{"compound": "MnFeP4", "space_group": "P21212", "method": "PBE", "average volume per atom [Å³/atom]": 13.0}
{"compound": "Ca3SiO5", "space_group": "P4/mmm", "system": "spin polarization neglected", "method": "r2SCAN", "shear modulus [GPa]": 103, "elastic modulus [GPa]": 253, "experimental value": "Ca3SiO5 (phase not stated): Young's modulus = 135 GPa"}
{"compound": "β-SbBr3", "method": "r2SCAN+rVV10", "D_calc [g/cm3]": 4.52, "cohesive energy E_c [eV/atom]": 2.47, "experimental value": "SbBr3 (phase not stated): density = 4.35 g/cm³ (298 K), cohesive energy = 2.25 eV per atom (heats of formation)"}
{"compound": "Ta3C2N", "space_group": "P63/mmc", "system": "compare: mixture", "method": "PBEsol against the same mixture", "ΔE vs. competing-phase mixture (PBEsol) [meV atom⁻¹]": 10}
{"compound": "LaVON2", "space_group": "Pma2", "method": "HSE06", "theoretical minimum direct band gap [eV]": 0.82}
{"compound": "Li2SiS3", "space_group": "Cc", "method": "r2SCAN", "formation energy [eV/atom]": -1.21}
{"compound": "B2 ScIr", "space_group": "Pm-3m", "method": "the RPA on formation and cohesion (on PBE's orbitals)", "random-phase-approximation (RPA) formation energy [eV/atom]": -1.07, "E_coh (RPA) [eV/atom]": 6.39, "experimental value": "formation enthalpy = -180 kJ/mol (give or take 0.031, by direct synthesis calorimetry)"}
{"compound": "Ba2LaTaO6", "space_group": "C2/m", "method": "r2SCANh", "formation energy [eV/atom]": -3.39}
{"compound": "La2AgRuO6", "space_group": "P21/c", "method": "a study of an altermagnet's splitting in HSE06 (with r2SCAN's k-mesh correction)", "remark": "from a coarse k-mesh", "HSE06-calculated average altermagnetic (AM) splitting of opposite-spin bands [eV]": 0.033}
{"compound": "claudetite (As2O3)", "method": "r2SCAN+D4", "formation energy [eV/atom]": -1.25, "experimental value": "formation enthalpy = -1309.6 kJ/mol for As4O6, or -1.3573 eV/atom (monoclinic, 298 K)"}
{"compound": "RbCoGe2O6", "space_group": "Cmcm", "method": "HSE06", "theoretical electronic band gap [eV]": 4.94}
{"compound": "BaMnGe", "space_group": "P4/nmm", "method": "r2SCAN with spin-orbit coupling, self-consistent", "K (self-consistent r2SCAN+SOC) [MJ/m³]": 0.13, "MCA energy per magnetic atom calculated self-consistently with r²SCAN [meV]": 0.066}